| Compound | Space group | Functional | Volume [Å^3/atom] | experiment |
|---|---|---|---|---|
| orthorhombic ScVSiGe | Pmc21 | PET-OMAD-S (machine-learned potential) | 15.5 | - |
| CdZn4S4Te | R3m | Stillinger-Weber (force field) | 22.6 | - |
| tetragonal SiGe3 | P-4m2 | GGA-PBE | 23.0 | - |
| hexagonal GaSe | P63/mmc | GGA-PBE | 21.6 | GaSe (P-6m2): volume 24.14 Å³/atom (diffraction) |